Calculated properties

RS-DDH predicts that Cd3Hg2Zn3S8 (P3m1) (at 4.5 GPa) has a calculated band-gap energy of 1.82 eV. HSE06 predicts that Mg2Cu3Ge (R-3m) has a calculated band-gap energy of 0.00 eV. evGW0@PBEsol predicts that Pb2CdSTe2 (P-3m1) has a calculated band-gap energy of 0.66 eV. r²SCAN+rVV10 gives InGaSSe (Pm) a calculated band-gap energy of 1.30 eV. Experiment gives MoSSe (P3m1) a band gap of 1.96 eV (film, 1 layer, 13 K, scanning tunnelling spectroscopy). r²SCAN+rVV10 gives 3R-MoSSe (R3m) (-0.75% biaxial strain in the (0001) plane) a calculated band-gap energy of 0.94 eV. In experiments on unstrained Cu3AsS4 (phase not stated), the band gap is 1.24 eV (298 K). HSE06 gives Cu3AsS4 (P-43m) (uniaxial ε_[110] = +2%, ε⊥ = 0) (remark: doubtful) a calculated band-gap energy of 0.36 eV. HSE06 predicts that BaSrB2S5 (P1) has a calculated band-gap energy of 3.54 eV. HSE06 gives V3Ru (Fm-3m) a calculated band-gap energy of 0.00 eV. HSE06 predicts that Hf3WO8 (Immm) (remark: doubtful) has a calculated band-gap energy of 0.91 eV. HSE06+D3(BJ) predicts that W3MoS5Se3 (P3m1) (uniaxially strained by +1.6% along [11-20]) has a calculated band-gap energy of 0.92 eV. HSE06 gives TiLiB (Cmcm) a calculated band-gap energy of 0.00 eV. r²SCAN predicts that YZrAs (I4/mmm) has a calculated band-gap energy of 0.00 eV. DD-RSH-CAM predicts that Cs2POF5 (I4mm) has a calculated band-gap energy of 10.10 eV. HSE12+SOC gives Cu2CdSnS2Se2 (Fmm2) (in the Cu2CdGeS2Se2 lattice) a calculated band-gap energy of 1.28 eV. HSE06 gives FePt2Sb (I4/mmm) (in the FeRh2Sb lattice) a calculated band-gap energy of 0.00 eV. HSEsol gives CaZn3SeTe3 (R3m) (+1.6% biaxial strain in the (0001) plane, other dimensions held) a calculated band-gap energy of 1.97 eV. r²SCAN predicts that CsAuMgTe2 (Cmme) ((010)-plane biaxial strain: -3%) has a calculated band-gap energy of 2.45 eV. B1WC gives gamma-germanium nitride (Fd-3m) (at 10 GPa) a calculated band-gap energy of 3.50 eV. r²SCAN+D3(BJ)-ATM gives anti-CdI2-type dititanium oxide (P-3m1) (uniaxial ε_[1-100] = +2%, ε⊥ = 0) a calculated band-gap energy of 0.00 eV. HSE06 gives LaYIr2Al (C2) a calculated band-gap energy of 0.00 eV. HSE06 predicts that IrNi7 (Fm-3m) has a calculated band-gap energy of 0.00 eV. optB86b-vdW gives Ca2Pt3Cu (R-3m) a calculated band-gap energy of 0.00 eV. HSE06 gives CdHgZn2Se4 (R3m) a calculated band-gap energy of 1.01 eV. r²SCAN+SOC gives ordered Sn0.875Si0.125 (R3m) ((11-20) in-plane biaxial strain of +1.5%, no out-of-plane cell relaxation) a calculated band-gap energy of 0.00 eV.